DFT results

Q: What does r2SCAN meta-GGA give for CuGaHfSc(110) (space group F-43m, No. 216) (film thickness 6.9 Å)?
A: The ⟨dNN⟩ is 2.740 Å, the film thickness (nucleus to nucleus) is 4.943 Å and the minimum atomic pair distance r_min is 2.578 Å.

Task: estimate the DFT-LDA result for Ni3V(001) (space group Pmmn, No. 59) (film thickness 8.7 Å).
Answer: WF 5.24 eV

Task: estimate the r2SCAN meta-GGA result for HfPt7 (space group I4/mmm).
Answer: lattice parameter along the a axis 3.970 Å, unit-cell edge length c 15.96 Å, crystal density 20.38 g/cm³, ⟨dNN⟩ 2.786 Å and minimum atomic pair distance r_min 2.784 Å

Q: What does MACE-MPA-0 (machine-learned potential) give for Al substituting for In in zinc-blende InSb (space group F-43m) (1 in 16)?
A: The substitution energy is -0.09 eV.

Q: What does r2SCAN meta-GGA give for InGa3V4O16 (space group C2)?
A: The electron band mass is 1.98 m0.

Task: estimate the r2SCAN meta-GGA result for CoPtCu3 (space group Cm).
Answer: lattice parameter along the a axis 4.526 Å, length of lattice vector b 2.611 Å, unit-cell edge length c 10.64 Å, crystal density 11.87 g/cm³, ⟨dNN⟩ 2.539 Å and mean Pt–neighbor distance (12 nearest neighbors) 2.649 Å

Task: estimate the r2SCAN meta-GGA result for NiWO4 (space group P21/c).
Answer: lattice parameter along the a axis 5.514 Å, length of lattice vector b 4.679 Å, unit-cell edge length c 5.545 Å, crystal density 7.820 g/cm³, ⟨dNN⟩ 1.912 Å and conventional unit-cell parameter β 114.5 degrees

Task: estimate the SG4 result for the (110) surface of CaAuAgIn (space group F-43m) (4.9 Å film).
Answer: WF 3.01 eV

Task: estimate the SOGGA result for the point defect Hf_Sb^0 in half-Heusler HfRuSb (24-atom host supercell).
Answer: electronic density of states near the Fermi level (within about 0.4 eV) 0.831 states/eV per atom

Q: What does r2SCAN+SOC give for AgAu8Pd2 (space group C2/m, No. 12)?
A: The electronic density of states near the Fermi level (within about 0.4 eV) is 0.307 states/eV per atom.

Q: What does HSE06 hybrid DFT give for O4SbSc(001) (space group P21/c, No. 14) (film thickness 13.2 Å)?
A: The surface formation energy is 1.46 J m-2.

Q: What does r2SCAN+D3(BJ) give for the point defect V_W^0 (site 3 of 3) in MoSe7TeW3 (space group Pm, No. 6) (relative to the pure elements, supercell of 24 atoms)?
A: The ΔEf is 4.68 eV.

Q: What does HSE06 hybrid DFT give for BaSrY2F10 (space group C2/m) (remark: doubtful: the cells may differ in a second way, such as a distortion that only some of them made, so their differences needn't come from the stated change)?
A: The mixing energy relative to SrYF5 and BaYF5 in the Immm structure is -6.848 meV per atom.

Q: What does HSE12s give for C substituting for S (site 2 of 2) in Y6SbP2S3 (space group P-1) (1 in 9)?
A: The electronic density of states near the Fermi level (within about 0.4 eV) is 0.244 states/eV per atom.

Task: estimate the r2SCAN meta-GGA result for Au2Ti(101) (space group I4/mmm, No. 139) (film thickness 6.3 Å).
Answer: WF 4.72 eV

Q: What does WC give for Co2PdSi2(100) (space group P4/mbm, No. 127) (film thickness 6.6 Å)?
A: The magnetization M is 0.17 μB/atom.

Q: What does PBEsol0 give for Cu4Hg2SnGeS8 (space group Amm2) (remark: doubtful: it includes the strain energy of another functional's geometry)?
A: The mixing energy relative to Cu2HgSnS4 and Cu2HgGeS4 in the I-42m structure is 4.373 meV per atom.

Q: What does DFT (PBEsol) give for the point defect Au_Sc^0 in AuPdSc2 (space group P4/mmm, No. 123) (relative to the pure elements, supercell of 32 atoms)?
A: The ΔEf is 0.39 eV.

Q: What does v2-sregTM give for W2GeSi3 (space group P21/m)?
A: The calculated band-gap energy is 0.00 eV.

Task: estimate the DFT (PBEsol) result for BGe2Hf6 (space group P31m, No. 157).
Answer: electronic density of states near the Fermi level (within about 0.4 eV) 0.699 states/eV per atom

Q: What does DFT (PBEsol) give for the point defect Vac_Ti^0 (site 3 of 3) in CN4Ti3V2 (space group I4mm, No. 107) (relative to the pure elements, supercell of 50 atoms)?
A: The ΔEf is 4.19 eV.

Q: What does HSE12s+SOC give for sodium bismuthide (space group P-3c1, No. 165) (remark: doubtful: the gap is so narrow that the bands may be crossed or inverted)?
A: The calculated band-gap energy is 0.12 eV.
Experimentally, Na3Bi (P63/mmc) has a band gap of 0.3 eV (film, 2 layers, 5 K, scanning tunnelling spectroscopy).

Task: estimate the HSE06 hybrid DFT result for CaGaGeRh2(100) (space group I4mm, No. 107) (film thickness 4.2 Å).
Answer: calculated band-gap energy 0.00 eV

Task: estimate the PET-MAD-S 1.6 (machine-learned potential) result for Br6CsGeSb (space group P312, No. 149).
Answer: G_Hill 5.16 GPa, Young's modulus (Voigt–Reuss–Hill average) 13.95 GPa, C11 21.81 GPa, C12 12.57 GPa, C13 12.57 GPa and C33 22.27 GPa

Task: estimate the DFT (PBEsol) result for AlVO4 (space group C2/m).
Answer: atomic volume 10.6 Å3/atom

Q: What does rev-vdW-DF2 give for SSe10TeZr6 (space group P1, No. 1)?
A: The ΔEf is -1.35 eV/atom.

Task: estimate the r2SCAN meta-GGA result for Cd3O14PbTa4 (space group R-3m, No. 166).
Answer: atomic volume 13.1 Å3/atom

Task: estimate the v2-sregTM result for Ag3Al3Cu2 (space group P3m1, No. 156).
Answer: electronic density of states near the Fermi level (within about 0.4 eV) 0.307 states/eV per atom

Q: What does DFT (PBEsol) give for the point defect Fe_Pt (site 3 of 3) in Ge3Pt4TaY2 (space group C222, No. 21) (1 of 12 replaced)?
A: The electronic density of states near the Fermi level (within about 0.4 eV) is 0.622 states/eV per atom.

Task: estimate the PET-OMAD-S (machine-learned potential) result for Ba5SeS3Te (space group Cm).
Answer: bulk modulus B 40 GPa

Task: estimate the DFT (PBEsol) result for the (010) surface of FeCo2B (space group Pnma) (13.0 Å film).
Answer: magnetization M 1.16 μB/atom

Q: What does DD-RSH-CAM give for the point defect V_Ba^0 (13-fold site) in Ba5Bi2O2 (space group P4/mmm, No. 123) (36-atom host supercell)?
A: The calculated largest Eg near the Fermi energy is 0.659 eV and the maximum atom-resolved spin moment is 0.193 μ_B.